Computed values

When P_Se (site 5 of 6) in MgCdSe2 (magnesium cadmium selenide) (space group P3m1) (1 in 24) is calculated with M05 (remark: doubtful: the result may have an error that comes from the set-up or the analysis), the calculated widest gap in the density of states around E_F is 1.655 eV. When Mo_Cr in KLiCrO4 (potassium lithium chromium oxide) (space group I-4) (1 in 4) is calculated with HSE06, the calculated widest gap in the density of states around E_F is 4.666 eV and the calculated occupied-unoccupied gap is 4.666 eV. Experimentally, undoped Ga0.25Al0.75As (alloy, F-43m) has a band gap of 2.0 eV (300 K, indirect, Schottky barrier photoresponse). We ran HSE06 on a neutral As vacancy (site 8 of 8) in GaAl3As4 (space group R3m) (48-atom cell) (remark: doubtful: a hybrid seldom loses a moment, so this one has probably kept a false state from its start) and found that its calculated widest gap in the density of states around E_F is 0.693 eV, its calculated occupied-unoccupied gap is 0.000 eV, its net magnetic moment of the simulation cell (spin only) is 0.000 μ_B and its maximum site-projected spin moment is 0.069 μ_B. We ran vdW-DF3-opt2 on ClLaSe (space group Pnma) and found that its calculated widest gap in the density of states around E_F is 1.338 eV and its calculated occupied-unoccupied gap is 1.338 eV. When Ag2CdSnS3Se (space group Cm) is calculated with HSE06, the calculated widest gap in the density of states around E_F is 1.148 eV and the calculated occupied-unoccupied gap is 1.148 eV. We ran r2SCAN on Ga_Cd (site 1 of 3) in Cd3HgZnS5 (cadmium mercury zinc sulfide) (space group P1) (1 in 9) and found that its calculated widest gap in the density of states around E_F is 1.087 eV and its calculated occupied-unoccupied gap is 0.000 eV. Measurements on undoped CaSnO3 (R-3) find a band gap of 4.4 eV (powder, optical absorption). When Zr_Ca in ilmenite-type calcium metastannate (1 in 8) is calculated with DSH (remark: doubtful), the calculated widest gap in the density of states around E_F is 3.356 eV. When Ga_B in B2O6Sr3 (space group R-3c) (1 in 8) is calculated with B3LYP, the calculated widest gap in the density of states around E_F is 5.920 eV and the calculated occupied-unoccupied gap is 5.920 eV.